First-principles data

Within PBE, Y₆AlC₂Pb (space group P4/mmm, No. 123) (-2% biaxial strain in the (001) plane) (remark: doubtful: it includes the strain energy of another functional's geometry) is found to have an E_strained − E_unstrained of 38.01 meV per atom.
Measurements on GeO2 (rutile, P42/mnm) at ambient pressure find a highest zone-centre phonon of 870 cm⁻¹ (single crystal, B2g, Raman). rutile GeO₂ (at 12 GPa) was studied in PBEsol (remark: without LO-TO splitting), where its highest optical phonon frequency at Γ equals 878 cm^-1.
NiFe (space group P4/mmm, No. 123) (+6.75% shear strain between [001] and [110]) was studied in PET-OMat-S (machine-learned potential), where its E_strained − E_unstrained equals 13.00 meV per atom and its shear stress σs equals 5.586 GPa.
Experimentally, unstrained SiSe2 (bulk chain structure of edge-sharing tetrahedra, Ibam) has a highest zone-centre phonon of 515 cm⁻¹ (Raman). SiSe2 (space group P3121) (+0.5% biaxial strain in the (0001) plane) was studied in PET-OMat-S+D3(BJ) (machine-learned potential) (remark: without LO-TO splitting), where its highest optical phonon frequency at Γ equals 430 cm^-1.